DFT results

Task: estimate the r2SCAN result for the sodium cadmium sulfide Na6CdS4 [P63mc, No. 186] (on the lattice of Na6FeS4).
Answer: computed band gap 2.79 eV
Experimentally, unstrained Na6CdS4 (P63mc) has a band gap of 2.92 eV (diffuse reflectance).

Q: What does PBEsol0 give for CSi5 [C222, No. 21]?
A: The computed band gap is 0.96 eV.

Q: What does PBEsol give for Ag3GeS4 [Pmn21] (+2% uniaxial strain along [001], other dimensions held)?
A: The computed band gap is 0.00 eV.

Q: What does HSE06 give for orthorhombic barium silicide [Pnma, No. 62] (+1.5% biaxial strain in the (010) plane, other dimensions held)?
A: The computed band gap is 1.45 eV.
Experimentally, unstrained BaSi2 (Pnma) has a band gap of 1.3 eV.

Task: estimate the r2SCAN result for Zn2STe [R3m, No. 160].
Answer: computed band gap 0.70 eV
In experiments on ZnS0.5Te0.5 (alloy), the band gap is 2.36 eV.

Q: What does GW (G0W0 from r²SCAN) give for In4Al2P3Sb2As [R3]?
A: The computed band gap is 0.54 eV.

Task: estimate the HSE06 result for Sn9Ge3Si8 [C2] (+2% uniaxial strain along [001], other dimensions held).
Answer: computed band gap 0.36 eV

Task: estimate the LDA result for the niobium telluride NbTe3 [P21/m, No. 11].
Answer: computed band gap 0.00 eV

Task: estimate the HSE06 result for CuSbS [Pmn21].
Answer: computed band gap 0.00 eV

Task: estimate the MS2 result for Sn2GeC [P-6m2].
Answer: computed band gap 0.00 eV

Q: What does B3LYP give for NbTaLu2N4O2 [Pm, No. 6]?
A: The computed band gap is 3.98 eV.

Task: estimate the TPSS result for Nb2VN3 [Cm] (-1.2% uniaxial strain along [100]).
Answer: computed band gap 0.00 eV

Task: estimate the GW (G0W0 from r²SCAN) result for the lead tin cadmium telluride Pb2SnCdTe4 [R-3m, No. 166].
Answer: computed band gap 0.37 eV

Task: estimate the PBE0 result for the magnesium copper fluoride MgCu2F12 [P-4m2, No. 115] (at 1 GPa).
Answer: computed band gap 2.29 eV

Q: What does rev-vdW-DF2 give for As2SSe2 [C2/m, No. 12] (at 1 GPa)?
A: The computed band gap is 0.57 eV.
In the lab, As2SSe2 (amorphous) at ambient pressure shows an optical gap of 1.62 eV (298 K, glass; edge at 15% transmission, 0.178 cm thick (absorption about 8 cm-1), optical transmission).

Task: estimate the GLLB-SC result for CdBH5 [C2/c, No. 15] (-1% biaxial strain in the (001) plane).
Answer: computed band gap 3.92 eV

Q: What does HSE06 give for MgPd5Al4 intermetallic [P4/mmm, No. 123]?
A: The computed band gap is 0.00 eV.

Task: estimate the HSE06 result for AlIn2N2As [P3m1, No. 156] (+2% biaxial strain in the (0001) plane).
Answer: computed band gap 0.00 eV

Q: What does MN12-SX give for alpha-perfluoromethane (at 4 GPa)?
A: The computed band gap is 12.71 eV.

Task: estimate the HSE06 result for the platinum palladium germanide PtPdGe2 [Pmn21, No. 31] (+0.75% biaxial strain in the (001) plane).
Answer: computed band gap 0.00 eV

Q: What does HSE06 give for gallium sesquitelluride [I41md, No. 109]?
A: The computed band gap is 1.59 eV.
In the lab, Ga2Te3 (sphalerite, F-43m) shows a band gap of 1.35 eV (298 K).

Task: estimate the HSE06+D3(BJ) result for C5H5BO4 [P21/c, No. 14] (-2.4% biaxial strain in the (001) plane).
Answer: computed band gap 3.54 eV

Task: estimate the HSE06+D3(BJ) result for Ta2Hf2S5Se3 [P3m1, No. 156] (at 1.5 GPa).
Answer: computed band gap 0.00 eV

Task: estimate the GW (G0W0 from r²SCAN) result for CdGaAlSe2TeS [P1] (on the lattice of MgGaAlSe2TeS).
Answer: computed band gap 2.74 eV